{"formula": "kotoite-type Mg3(BO3)2", "xc": "r2SCAN", "average volume per atom [Å³ per atom]": 9.3, "experiment": "volume 9.29 Å³/atom (diffraction)"}
{"formula": "As2 Cu4 Sr1", "sg": "#166", "xc": "PBEsol", "E_f [eV/atom]": -0.36}
{"formula": "Ag6 Li3 Mg1", "sg": "#11", "xc": "r2SCAN", "net magnetization [Bohr magnetons per atom]": 0.00}
{"formula": "Ba3 O13 V4", "sg": "#15", "case": "face: (3 1 1)", "xc": "r²SCAN, with faces that a learned potential relaxed and DFT didn't", "formation energy of a 5 nm nanoparticle from MLIP-relaxed slabs (no DFT relaxation) [eV/atom]": -2.872}
{"formula": "(10-11)-oriented Co8 Cu1 Hf3 surface", "sg": "#160", "xc": "r2SCAN", "specific surface energy [J/m^2]": 2.42}
{"formula": "I6 Li2 Mn1", "sg": "#148", "xc": "HSE06", "calculated min. direct gap [eV]": 0.72}
{"formula": "Ag15 Al16 Li1 S24 Se8", "sg": "#1", "xc": "r²SCANh", "E_f [eV/atom]": -0.94}
{"formula": "(010)-oriented Mg3 Nb2 O8 surface", "sg": "#12", "xc": "r2SCAN", "specific surface energy [J/m^2]": 0.88}